Calculated properties

1. monoclinic ordered Ga0.25Al0.75N [Cm]: r²SCAN incompressibility 208 GPa
2. VAlAsO [P4/nmm]: r²SCAN Vzz at the V nucleus 1.47 ×10²¹ V/m², V quadrupolar asymmetry parameter ηQ 0.00, magnitude of the V quadrupole coupling constant 1.85 MHz, V NQR frequency ν_NQR (highest line) 0.396 MHz, Vzz at the Al nucleus 2.91 ×10²¹ V/m², Al quadrupolar asymmetry parameter ηQ 0.00
3. trigonal ordered Hg0.5Cd0.5Se [P3m1]: GW (G0W0 from HSE06) theoretical band gap 0.81 eV
4. monoclinic cobalt silicide Co4Si5 [P2_1/m]: r²SCAN CIELAB lightness 73, CIELAB a* 0.00, b* 1, C* value in CIELAB color space 1
5. triclinic SnKRbSe2S [P-1]: r²SCAN+rVV10 ΔE_hull 1 meV/atom, cohesive energy (E_coh) 3.36 eV/atom, theoretical density 3.61 g/cm³, formation energy E_f calculated with spin–orbit coupling (SOC) -1.075 eV/atom
6. NbCr2 [P63/mmc]: r²SCAN mean atomic volume 13.8 A^3/atom; vs measured: NbCr2 (Fd-3m): volume 14.13 Å³/atom (diffraction)
7. monoclinic strontium indium ruthenium oxide Sr2InRuO6 [P2_1/c]: r²SCAN shifted to the HSE06 gap refractive index n (λ → ∞) 2.25, ε∞ 5.07, refractive index at 589 nm 2.39, long-wavelength refractive-index anisotropy 0.017, Δn(589 nm) 0.034, direct-transition absorption onset at α = 1 × 10⁴ cm⁻¹ 2.90 eV
8. monoclinic Zn2Na3SbO6 [C2/m]: HSE06 theoretical band gap 3.99 eV